DFT results

When the layered Ruddlesden-Popper perovskite Sr4Ti3O10 (coherent (001) epilayer on SrRuO3 substrate, SG I4/mmm) is calculated with DD-PBE0 on r²SCAN+rVV10 geometries (remark: not checked against measurements), the calculated VBM–CBM gap is 3.44 eV.
When polar orthorhombic (Pca21) HfO2 ((011) film at -3% biaxial strain, lowest unconstrained path found for polarization reversal in 32 formula units) is calculated with HSE06 on r²SCAN+rVV10 geometries, the calculated VBM–CBM gap (at the transition state) is 6.13 eV.
When antipolar orthorhombic (Pbca) HfO2 with Al on 6.25% of cation sites, compensating vacancies on 1.56% and uncompensated vacancies on 1.56% of O sites (fully relaxed, single Hf30Al2O62 SQS) is calculated with r²SCAN+rVV10 (remark: not checked against measurements), the calculated VBM–CBM gap (counting any defect levels) is 1.73 eV.
When wurtzite Al0.67Sc0.33N containing 12.5 at.% boron relative to total cations (fully relaxed, single Al26Sc16B6N48 SQS) is calculated with HSE06 (remark: this method missed its lab check), the calculated VBM–CBM gap (counting any defect levels) is 3.45 eV.
We ran HSE06 on r²SCAN+rVV10 geometries on tetragonal (P42/nmc) HfO2:Ba with Ba at a cation-site fraction of 3.12% and compensating V_O at an O-site fraction of 1.56% (0% biaxial strain relative to the polar phase's (001) plane, lowest-energy orientation for this phase, one Hf31BaO63 SQS cell) (remark: not checked against measurements; the tetragonal cell is distorted, and is tetragonal only on average) and found that its calculated VBM–CBM gap (counting any defect levels) is 5.95 eV.
When orthorhombic HfO3Sr (No. 62) is calculated with DD-PBE0 on r²SCAN+rVV10 geometries, the calculated VBM–CBM gap is 6.39 eV. When HfO3Sr (Pnma) is measured, the band gap is 6.1 eV (film, spectroscopic ellipsometry).
We ran HSE06 on ZrO2:Ta,N (P21/c monoclinic) with 6.25% cation-site Ta and 3.12% anion-site N (fully relaxed, single Zr30Ta2O62N2 SQS) (remark: not checked against measurements) and found that its calculated VBM–CBM gap (counting any defect levels) is 4.77 eV.
We ran HSE06 on r²SCAN+rVV10 geometries on polar orthorhombic (Pca21) ZrO2 with Ba on 3.12% of the cation sites and compensating vacancies on 1.56% of the O sites ((001) film at -2% biaxial strain, one quasi-random Zr31BaO63 cell) (remark: not checked against measurements) and found that its calculated VBM–CBM gap (counting any defect levels) is 5.36 eV.
When polar orthorhombic (Pca21) ZrO2 with Sn on 6.25% of the cation sites and uncompensated vacancies on 1.56% of the O sites (stress-free, one quasi-random Zr30Sn2O63 cell, uniform polarization reversal through the tetragonal structure) is calculated with HSE06 on r²SCAN+rVV10 geometries, the calculated VBM–CBM gap (at the transition state) is 3.69 eV.
When the rutile phase of TiO2 ((001) film, in-plane lattice fixed 25% of the way from stress-free to that of IrO2, P42/mnm structure) is calculated with HSE06 on r²SCAN+rVV10 geometries (remark: not checked against measurements), the calculated VBM–CBM gap is 3.41 eV.
We ran HSE06 on r²SCAN+rVV10 geometries on (Ca, Zr) co-doped layered hexagonal Al0.75Sc0.25N with 4.17% Ca and 4.17% Zr on the cation sites, layers held flat (fully relaxed, single Al32Sc12Zr2Ca2N48 SQS) (remark: this method missed its lab check) and found that its calculated VBM–CBM gap (counting any defect levels) is 2.80 eV.
We ran r2SCAN on antipolar orthorhombic (Pbca) ZrO2 with Ni on 9.38% of the cation sites and compensating vacancies on 4.69% of the O sites (stress-free, one quasi-random Zr29Ni3O61 cell) (remark: not checked against measurements) and found that its calculated VBM–CBM gap (counting any defect levels) is 2.13 eV.
When a rutile-type TiO2–SiO2 superlattice with (001) interfaces (3 and 3 cation planes in turn, stress-free, space group Amm2) is calculated with HSE06 on r²SCAN+rVV10 geometries (remark: not checked against measurements), the calculated VBM–CBM gap is 3.34 eV.
When Sc-doped layered hexagonal AlN (8.33% of cation sites, layers held flat) (epitaxially strained to the (0001) plane of the wurtzite phase at -3% biaxial strain, single Al44Sc4N48 SQS) is calculated with LDA (remark: the same calculation in HSE06 missed its lab check), the calculated VBM–CBM gap (counting any defect levels) is 2.59 eV.
We ran PBEsol on substoichiometric polar Pca2_1 HfO2 with uncompensated oxygen vacancies occupying 4.69% of the O sublattice (unstrained Hf32O61 supercell) (remark: not checked against measurements) and found that its calculated VBM–CBM gap (counting any defect levels) is 1.03 eV.
We ran r2SCAN on HfO2:V,N (P21/c monoclinic) with 3.12% cation-site V and 1.56% anion-site N (fully relaxed, single Hf31VO63N SQS) (remark: not checked against measurements) and found that its calculated VBM–CBM gap (counting any defect levels) is 2.52 eV.
When LaScO3 with the perovskite structure (Pnma phase, (111) film biaxially strained by 0%) is calculated with HSE06 on r²SCAN+rVV10 geometries (remark: not checked against measurements; functionals give different space groups), the calculated VBM–CBM gap is 5.82 eV.
When lithium and indium co-doped ZnO, rocksalt phase, at 8.33% and 8.33% of the cation sites, respectively (fully relaxed, single Zn40Li4In4O48 SQS) is calculated with HSE06 on r²SCAN+rVV10 geometries (remark: this method missed its lab check), the calculated VBM–CBM gap (counting any defect levels) is 2.74 eV.
We ran DD-PBE0 on r²SCAN+rVV10 geometries on anatase (TiO2)_8 containing 1 substitutional Hf at Ti positions (P1 phase, (101) film, biaxial strain of +2%) (remark: not checked against measurements) and found that its calculated VBM–CBM gap is 3.64 eV.
We ran HSE06 on r²SCAN+rVV10 geometries on polar orthorhombic (Pca21) ZrO2 with Y on 3.12% of the cation sites, Sc on 3.12% of the cation sites and compensating vacancies on 1.56% of the O sites (stress-free, one quasi-random Zr30YScO63 cell, uniform polarization reversal with the polar and spacer layers swapping roles) and found that its calculated VBM–CBM gap (at the transition state) is 5.23 eV.
We ran HSE06 on r²SCAN+rVV10 geometries on O-deficient monoclinic HfO2 (P21/c) with 3.12% of O sites vacant and uncompensated (unstrained Hf32O62 supercell) (remark: not checked against measurements) and found that its calculated VBM–CBM gap (counting any defect levels) is 1.96 eV.
When nitrogen-deficient layered hexagonal Al0.67Sc0.33N (no buckling allowed) with Mg at a cation fraction of 18.8% compensated by vacancies at 6.25% of the nitrogen positions (fully relaxed, single Al23Sc16Mg9N45 SQS) is calculated with PBEsol (remark: the same calculation in HSE06 missed its lab check), the calculated VBM–CBM gap (counting any defect levels) is 0.71 eV.
We ran r²SCAN+rVV10 on wurtzite SiC, 180° domain wall, (21-30) wall plane (an IDB* broken by a kink at every 2.5 cells, which steps forward by shifting these kinks along, with both directions across the polar axis strained by +4%) (remark: not checked against measurements; small changes of the gap are unreliable) and found that its calculated VBM–CBM gap (of a single domain, on the supercell's k-mesh) is 2.74 eV, its calculated VBM–CBM gap (with the walls, on the supercell's k-mesh) is 2.64 eV, its upward shift of the valence band top from its single-domain position is 0.08 eV and its ΔEc relative to a single domain is -0.02 eV.
When N/F-substituted SrHfO3 in the perovskite structure (1 O-site N and 1 O-site F per 8 f.u.) (energetically preferred among sampled configurations, mechanically free, P1 structure) is calculated with LDA (remark: not checked against measurements), the calculated VBM–CBM gap is 3.55 eV.
When zinc blende Al0.75Sc0.25N with Zn on 6.25% of the cation sites and compensating vacancies on 2.08% of the N sites (stress-free, one quasi-random Al33Sc12Zn3N47 cell) is calculated with LDA (remark: the same calculation in HSE06 missed its lab check), the calculated VBM–CBM gap (counting any defect levels) is 0.73 eV.
We ran LDA on tetragonal (P42/nmc) Hf0.5Zr0.5O2 with Sr on 3.12% of the cation sites and compensating vacancies on 1.56% of the O sites (clamped to the polar phase's (111) plane at 0% biaxial strain, in its own lowest orientation, one quasi-random Zr16Hf15SrO63 cell) (remark: not checked against measurements) and found that its calculated VBM–CBM gap (counting any defect levels) is 3.98 eV.
When the (010) 180° DW in polar Pca21-phase Hf0.5Zr0.5O2 (with the tetragonal pattern reversed and the polar layers in register, which is locally Pbca, cations ordered in planes that alternate along b) is calculated with HSE06 on r²SCAN+rVV10 geometries (remark: not checked against measurements), the calculated VBM–CBM gap (of a single domain, on the supercell's k-mesh) is 5.69 eV, the calculated VBM–CBM gap (with the walls, on the supercell's k-mesh) is 5.65 eV, the upward shift of the valence band top from its single-domain position is -0.01 eV and the ΔEc relative to a single domain is -0.05 eV.
We ran DD-PBE0 on r²SCAN+rVV10 geometries on the rutile phase of TiO2 (biaxially strained (111) film, ε = -1%, space group C2/m) (remark: not checked against measurements) and found that its calculated VBM–CBM gap is 3.01 eV.
When barium-doped HfO2, monoclinic P21/c polymorph, 6.25% cation-site substitution, 3.12% of O sites vacant as compensation (fully relaxed, single Hf30Ba2O62 SQS) is calculated with HSE06 (remark: not checked against measurements), the calculated VBM–CBM gap (counting any defect levels) is 5.17 eV.
When graphitic-like hexagonal AlN (planarity enforced) with all-Sc cation columns along c making up 25% of the cation sites (unstrained Al36Sc12N48 supercell) is calculated with HSE06 on r²SCAN+rVV10 geometries (remark: this method missed its lab check), the calculated VBM–CBM gap (counting any defect levels) is 2.66 eV.
When In-doped layered hexagonal GaN (33.3% of cation sites, layers held flat) (epitaxially strained to the (0001) plane of the wurtzite phase at -1% biaxial strain, single Ga32In16N48 SQS) is calculated with HSE06 on r²SCAN+rVV10 geometries (remark: this method missed its lab check), the calculated VBM–CBM gap (counting any defect levels) is 2.47 eV.
When La-doped polar orthorhombic Hf0.5Zr0.5O2 (Pca2₁) with La on 12.5% of cation sites and charge-compensating vacancies on 3.12% of O sites (fully relaxed, single Hf14Zr14La4O62 SQS) is calculated with HSE06 (remark: not checked against measurements; the polar phase is strongly distorted), the calculated VBM–CBM gap (counting any defect levels) is 5.33 eV.